Calculated properties

Calculations on Al2PdCuTa2 (space group C2/m, #12) with EAM (force field) (remark: doubtful: it relaxed to a cell whose proportions differ from the given one's by over 8%) yield a K_0 of 135 GPa.

Calculations on PtNiRh4La2B2 (space group I4/mmm, #139) with HSE06 yield a K_0 of 177 GPa.

Calculations on HgCd5S4Te2 (space group P3m1, #156) with PBEsol yield a K_0 of 52 GPa.

Calculations on LiCsSe (space group P-6m2, #187) with MACE-MPA-0 (machine-learned potential) yield a K_0 of 19 GPa.

With PET-MAD-S 1.6 (machine-learned potential), we obtain for MgAuCaSi2 (space group I-4m2, #119) a K_0 of 75 GPa.

Calculations on AlAsO4 (space group F-43m) with PET-OMAD-S (machine-learned potential) yield a K_0 of 105 GPa. In the lab, AlAsO4 (low-quartz type, P3121) shows a bulk modulus of 36 GPa (single crystal, single-crystal X-ray diffraction in diamond-anvil cell).

Calculations on ordered Ba1.5Sr0.5PbS4 (space group C2, #5) with PBEsol yield a K_0 of 32 GPa.

With PET-OMat-S (machine-learned potential), we obtain for AlAgIrNb (space group F-43m, #216) a K_0 of 181 GPa.

With SevenNet-l3i5 (machine-learned potential), we obtain for AgCs2PBr6 (space group Fm-3m, #225) a K_0 of 24 GPa.

With PBEsol, we obtain for Sc2Rh4ZnGa (space group P4/mmm) a K_0 of 179 GPa.

Calculations on ordered Cd0.75Zn0.25S0.5Te0.5 (space group P3m1, #156) with Stillinger-Weber (force field) yield a K_0 of 54 GPa.

With MACE-MPA-0 (machine-learned potential), we obtain for ordered Sr2LaAl0.5In0.5O (space group I4/mmm, #139) a K_0 of 47 GPa.